When Bi2O2Se in I4/mmm (+2.25% shear, axes [001] and [100]) is calculated with HSE06, the electron effective mass is 0.19 mₑ. In the lab, unstrained Bi2O2Se (body-centred tetragonal, I4/mmm) shows an electron mass of 0.14 m_e (single crystal, in the basal plane, 10 K, ARPES). When SnH3BrClF in Pnma is calculated with vdW-DF-cx, the electron effective mass is 3.15 mₑ. We ran PBEsol on ordered Hg0.8Cd0.2Se0.1S0.5Te0.4 in Cm and found that its ⟨d_NN⟩ (Hg site, 6-fold coordination) is 3.049 angstrom. We ran HSE06+D3 on Hf2PtSe3Te3 in Cm (-0.8% strain applied along the [100] axis) and found that its cell volume per atom is 26.4 Å3/atom. When GeIn4S3 in I4/mmm is calculated with MS-PBEl, the DOS near E_F (about ±0.2 eV) is 0.256 states/eV per atom. We ran PET-OMat-S (machine-learned potential) on Hf2FeIr2NiAl2 in P-4m2 and found that its lowest optical-branch frequency at the BZ center (negative for an imaginary mode) is 90.98 cm^-1. We ran r2SCAN on FLaO3Sr2 in P4/nmm (remark: doubtful) and found that its orientationally averaged effective hole mass (harmonic average) is 1.422 mₑ. We ran SevenNet-l3i5 (machine-learned potential) on InIrMn2 in F-43m and found that its lowest optical-branch frequency at the BZ center (negative for an imaginary mode) is 128.0 cm^-1. We ran PET-OMat-S (machine-learned potential) on Al5NbTi2 in I4/mmm (+6.75% shear, axes [100] and [001]) and found that its strain energy E_s is 21.93 meV per atom and its stress in shear is 6.368 GPa. We ran PBEsol on Ba2CdSe2F2 in P-4m2 and found that its bulk modulus is 50 GPa. When monoclinic benzene (C6H6) (at 1.5 GPa) is calculated with HSE06+D3, the computed band gap is 5.15 eV. We ran rVV10 on C2H6IP in Pbca (remark: without LO-TO splitting) and found that its highest-frequency Γ mode without LO–TO splitting is 3042 cm^-1. When InSbTe3 in Cmc21 is calculated with rev-vdW-DF2, the cell volume per atom is 32.6 Å3/atom. When eitelite C2MgNa2O6 is calculated with r2SCAN (remark: doubtful), the orientationally averaged effective hole mass (harmonic average) is 6.494 mₑ. When beta-CdO4U (+2.4% strain applied along the [001] axis) is calculated with r2SCAN (remark: without LO-TO splitting), the highest-frequency Γ mode without LO–TO splitting is 721 cm^-1. We ran PBEsol on Cs2F5NbORb in I4mm and found that its formation enthalpy is -2.81 eV/atom.